Calculated properties

1. SnZn2SeTe2 in P3m1: LC-ωPBE calculated smallest direct gap 5.851 eV
2. SrPbHf2O6 in Imm2, -0.75% biaxial strain in the (100) plane: DFT-PBEsol calculated smallest direct gap 3.648 eV
3. C9H5N in P-1, +1.5% biaxial strain in the (001) plane: LC-ωPBE calculated smallest direct gap 9.184 eV
4. Cu2BiSbS2F4 in Amm2: B3PW91 calculated smallest direct gap 3.503 eV, median energy of the optical transitions 7.159 eV
5. zirconium molybdate (ZrMo2O8) in C2/m, -1.6% [001] uniaxial strain: rev-vdW-DF2 calculated smallest direct gap 3.020 eV
6. PbAu2SiS4 in I222: DFT (LDA) calculated smallest direct gap 1.540 eV
7. BeHgSnSe4 in I-4: MN15-L calculated smallest direct gap 1.382 eV
8. bismuth(III) telluride (Bi2Te3) in R-3c: AK13 calculated smallest direct gap 1.137 eV [measured: Bi2Te3 (R-3m): smallest direct gap = 0.18 eV]
9. cobalt trichloride (CoCl3) in R-3: DFT-HSE06 calculated smallest direct gap 3.437 eV
10. rhombohedral LAO: DFT-HSE06 calculated smallest direct gap 5.586 eV [measured: band gap = 5.6 eV (single crystal, optical measurement)]
11. C14H12N2O4 in P-1, at 6 GPa: sX-LDA calculated smallest direct gap 2.958 eV
12. CH4N2Se in Pmc21, on the lattice of CH4N2S: HSE06+D3 (remark: doubtful: a control may not isolate what it is meant to, or may not be quite as described) calculated smallest direct gap 4.069 eV